Calculated properties

r²SCAN predicts that NaTaO3 (space group R-3) has a shear modulus of 44.9 GPa and an E of 116 GPa.
When CuMn2O4 (Fd-3m) is measured, the volume is 10.25 Å³/atom (diffraction). PBE gives CuMn<sub>2</sub>O<sub>4</sub> (copper manganite) (space group Fd-3m, #227) a mean atomic volume of 10 A^3/atom.